Simulation summary

* tetragonal H1 La1 Li1 P1 [No. 129]: HSE06 calculated E_gap 0.94 eV
* Y2Mn3Sb3O14 [C2/m]: HSE06 calculated E_gap 2.81 eV
* rhombohedral Na6 P2 Pd1 [No. 166]: HSE06 calculated E_gap 0.84 eV
* Sr8In3 [P-1]: r2SCAN calculated E_gap 0.00 eV
* monoclinic Co1 Ga3 Hf2 [No. 8]: r2SCAN calculated E_gap 0.00 eV
* tetragonal Li6 Po2 Se1 [No. 139]: HSE06 calculated E_gap 2.80 eV
* orthorhombic Na1 O1 Pa1 Se2 [No. 63]: HSE06 calculated E_gap 1.72 eV
* RbTlSe [P3m1]: HSE06 calculated E_gap 1.98 eV
* orthorhombic Ba1 Se2 Zn1 [No. 62]: HSE06 calculated E_gap 2.77 eV
* double perovskite Sr₂InTaO₆: GW (G0W0 from r2SCAN) calculated E_gap 6.46 eV; vs observed: band gap 3.84 eV (powder, diffuse reflectance)
* spinel MnFe₂O₄ [No. 227]: GW (G0W0 from r2SCAN) calculated E_gap 1.29 eV; vs observed: MnFe2O4 (Fd-3m): optical gap 1.5 eV (nanostructure, 6 nm, diffuse reflectance)
* monoclinic C₁₄H₁₉NO [No. 7]: HSE06 calculated E_gap 5.15 eV
* monoclinic Cs1 H8 La1 N4 [No. 9]: HSE06 calculated E_gap 3.97 eV
* rhombohedral Cd1 Mg1 S1 Se1 [No. 160]: HSE06 calculated E_gap 2.34 eV
* trigonal Cs1 F6 Hf1 In1 [No. 149]: r2SCAN calculated E_gap 4.17 eV
* Ag2BeSiS4 [I-4]: HSE06 calculated E_gap 3.39 eV